[GLLB-SC] PbSiS4 (I-4): electron effective mass = 0.70 m_e
[DFT-LDA] ScGaGeSiO7 (P1), (001) biaxial strain, ε = -3%: electron effective mass = 0.47 m_e
[DFT (PBE)] GeZrO4 (P-4m2): electron effective mass = 0.24 m_e
[WC] ordered In0.5Ga0.5P (P3m1): electron effective mass = 0.18 m_e; vs experimental value: In0.5Ga0.5P (alloy, F-43m): electron mass = 0.092 m_e (film, optically detected cyclotron resonance)
[PBE+U+D3(BJ)-ATM] ZnSn3O4 (I4mm), under uniaxial strain of -1% in the [001] direction: electron effective mass = 0.34 m_e
[r2SCAN meta-GGA] ordered Sc0.8In0.2N (R-3m), +1.5% axial strain along [11-20] at fixed cross-section (remark: doubtful): electron effective mass = 0.42 m_e
[DFT (PBEsol)] ZrHfO4 (P21/m), on the lattice of ZrTiO4 (remark: doubtful): electron effective mass = 1.50 m_e
[r2SCAN meta-GGA] ordered Mg0.5Zn0.5GeO3 (Cm): electron effective mass = 0.32 m_e
[PBE+D3(BJ)] HfSn3S8 (C2/m), biaxially strained by +1.5% in the (100) plane, cell otherwise fixed: electron effective mass = 0.48 m_e
[r2SCAN+rVV10] ordered MoS0.5Se1.5 (P-3m1), (0001) biaxial strain, ε = +1.5%: electron effective mass = 0.64 m_e
[revPBE] NaY3S3TeSe (P-6) (remark: doubtful): electron effective mass = 1.14 m_e
[non-SCC DFTB+LJ (tight binding)] hexagonal boron nitride, biaxially strained by +2% in the (0001) plane, cell otherwise fixed: electron effective mass = 0.61 m_e
[rev-vdW-DF2] GaB2N3 (Cmcm): electron effective mass = 0.53 m_e
[DFT (PBEsol)] beta-silicon nitride (P6_3/m), (11-20) biaxial strain, ε = +2%: electron effective mass = 0.50 m_e; vs experimental value: Si3N4 (amorphous): electron mass = 0.5 m_e (film, approximate value)
[DFT (PBEsol)] Y3Sc2InN6 (P2/m), +1.5% uniaxial strain along [100], other dimensions held: electron effective mass = 0.25 m_e
[DFT (PBEsol)] KBiHf2O6 (Amm2): electron effective mass = 1.07 m_e
[LAK] trigonal cesium antimony chloride (P321), pressurized to 2 GPa: electron effective mass = 0.53 m_e
[mBJ] ordered SrHf0.5Ti0.5O3 (P4/mmm), pressurized to 3 GPa (remark: doubtful): electron effective mass = 0.91 m_e
[r2SCAN meta-GGA] BaHI (P4/nmm): electron effective mass = 0.46 m_e
[DFT (PBEsol)] AlBNAs (P3m1): electron effective mass = 0.26 m_e
[RPBE] ordered Ta1.5Nb0.5O5 (Cm), (100) biaxial strain, ε = -1.5%: electron effective mass = 0.77 m_e
[DFT (PBEsol)] Ba2SrSeO6 (R-3), constrained to the Ba2SrTeO6 lattice: electron effective mass = 0.47 m_e
[optB88-vdW] CsRbClI (P4mm), -3.6% biaxial strain in the (001) plane, other dimensions held: electron effective mass = 0.37 m_e
[DFT (PBE)] InAlO3 (R32), (11-20) biaxial strain, ε = -2.25%: electron effective mass = 0.26 m_e
[WC] ordered Sn0.5Ge0.5O, atomically thin sheet: electron effective mass = 0.90 m_e
[DFT (PBE)] SnO, sheet, +2.4% uniaxial strain along a shortest lattice vector (remark: doubtful): electron effective mass = 1.01 m_e
[DFT (PBE)] SnGeSi14 (P-4m2): electron effective mass = 0.27 m_e
[DFT (PBEsol)] Cu2CdSnO4 (C2/m), (001) biaxial strain, ε = -2% (remark: doubtful: the gap is so narrow that the bands may be inverted): electron effective mass = 0.49 m_e
[DFT (PBE)] KLaTi2O6 (Amm2), [100], [001] shear strain component = +1.12%: electron effective mass = 1.01 m_e
[DFT (PBE)] GeSi2O6 (C222), -1% biaxial strain in the (001) plane: electron effective mass = 0.54 m_e
[DFT (PBE)] SrCaSi (Pnma): electron effective mass = 0.21 m_e
[DFT (PBEsol)] SrSc2ZrO6 (R32): electron effective mass = 0.69 m_e